Computed values

We ran PBEsol on SnLa2TiO6 (R-3) (remark: doubtful) and found that its me* is 2.49 m_e.

Measurements on HfO2 (orthorhombic ferroelectric, Pca21) find a static permittivity of 30 (approximate value, polycrystalline film). When HfO2 (Pca21) (-2% uniaxial strain along [100]) is calculated with PBEsol, the static dielectric constant is 20.8.

Measurements on BaCu2O2 (I41/amd) find a volume of 16.48 Å³/atom (diffraction). When BaCu2O2 (I41/amd) is calculated with LDA+U, the volume per atom is 15.6 Å^3/atom.

When CaSrTi2O6 (P4/mmm) (at 3 GPa) is calculated with r²SCAN (remark: doubtful), the mh* (harmonic average over directions) is 1.141 m_e.

When Mg3ZnO4 (Cmmm) (-3% biaxial strain in the (001) plane, other dimensions held) is calculated with HSE06@PBE, the calculated minimum direct band gap is 5.880 eV.

We ran PBEsol on wurtzite GaAs (P63mc) and found that its lowest zone-centre optic mode frequency (negative when imaginary) is 56.75 cm^-1.

We ran MACE-MPA-0 (machine-learned potential) on CuZn5O6 (Cm) and found that its E_form is -1.38 eV/atom.

When CoPt2Ni (Pmmm) (+3% biaxial strain in the (100) plane) is calculated with revPBE, the total magnetic moment per atom is 0.84 μB per atom.

Measurements on GaN (2H, P63mc) at ambient pressure find a band gap of 3.44 eV (direct). When gallium mononitride (at 7.5 GPa) is calculated with PBE0@PBE, the calculated bandgap is 3.91 eV.

We ran PBE+D3(BJ) on copper antimony ditelluride (P-4m2) and found that its calculated density is 6.711 g/cm^3, its mean NN distance is 2.864 angstrom, its cell length a is 4.867 angstrom, its c is 4.601 angstrom and its average distance from the Sb site to its 4 nearest neighbors is 2.864 angstrom.

When InGa3Te4 (P3m1) is calculated with r²SCAN+D3(BJ), the me* is 0.33 m_e.

We ran r²SCAN on RbMn3As5O19 (Cm) and found that its largest local spin magnetic moment μ_spin is 2.940 Bohr magnetons.

When ScInAlN3 (P3m1) (P3m1 order with 17% unlike pairs) is calculated with r²SCAN, the volume per atom is 10.8 Å^3/atom.

When InGa2AlP4 (Pm) (+0.5% biaxial strain in the (010) plane) is calculated with GW (G₀W₀@PBE), the calculated bandgap is 1.78 eV.

When Nb3AsP2 (Cc) is calculated with LDA, the volume per atom is 15.8 Å^3/atom.

When Mg2Cu3Ag (R-3m) is calculated with LDA, the density of states within about 0.2 eV of the Fermi energy is 0.401 states/eV per atom.

We ran PBE on MgScAlO4 (R3m) (-0.8% uniaxial strain along [11-20]) and found that its strain-induced change in total energy is 0.436 meV per atom and its uniaxial stress (tension positive) is -1.570 GPa.

We ran PBE on SnGe3O8 (C2/m) and found that its volume per atom is 10.4 Å^3/atom.

When AgScPBr (R3m) is calculated with PBE, the calculated density is 4.507 g/cm^3, the mean NN distance is 2.619 angstrom, the cell length a is 4.015 angstrom, the c is 20.88 angstrom and the average distance from the Ag site to its 6 nearest neighbors is 2.798 angstrom.

When CdZn3Te4 (P3m1) is calculated with TASK, the calculated minimum direct band gap is 2.071 eV.

When Ag2O (Pn-3m) is measured, the band gap is 1.46 eV (p-type). When cuprite-type disilver oxide (-1.5% biaxial strain in the (001) plane, other dimensions held) is calculated with SCAN, the calculated minimum direct band gap is 0.277 eV.

When BaK3 (Fm-3m) is calculated with PBE, the calculated density is 1.509 g/cm^3, the mean NN distance is 4.498 angstrom, the cell length a is 10.39 angstrom and the average distance from the Ba site to its 8 nearest neighbors is 4.498 angstrom.

In experiments on unstrained Pb2SiSe4 (P21/c), the volume is 27.97 Å³/atom (diffraction). We ran r²SCAN on Pb2SiSe4 (P2_1/c) (+2% uniaxial strain along [001]) and found that its volume per atom is 30.0 Å^3/atom.

We ran LDA on Ge2CdZnO4 (Pm) (remark: doubtful) and found that its mh* (harmonic average over directions) is 1.453 m_e.

When MgCd2SeTe2 (Cm) (+3% uniaxial strain along [010]) is calculated with PBEsol, the cell length a is 14.79 angstrom, the b lattice parameter is 4.621 angstrom, the c is 6.170 angstrom, the calculated density is 5.054 g/cm^3, the mean NN distance is 2.675 angstrom and the shortest Mg–X distance (X in the first shell) is 2.563 angstrom.

We ran GFN1-xTB (tight binding) on Ge3Si13 (Cm) (remark: doubtful) and found that its me* is 0.39 m_e.

When SbTe (P-3m1) is calculated with r²SCAN+rVV10, the volume per atom is 32.3 Å^3/atom.

When ZnSnO3 (Pnma) is calculated with PBE, the E_form is -1.50 eV/atom.

When Zr4Cr3N7 (C2/m) is calculated with PBEsol, the E_form is -1.30 eV/atom.

Experiment gives ZnO (P63mc) a band gap of 3.2 eV (bulk). When wurtzite ZnO (P63mc) is calculated with MS2, the calculated minimum direct band gap is 0.727 eV.

We ran PBEsol on Pb2ZrRuO6 (P4/mmm) and found that its volume per atom is 13.2 Å^3/atom.

When IrAl3 (Pm-3m) is calculated with PET-MAD-S 1.6 (machine-learned potential), the E_form is -0.55 eV/atom.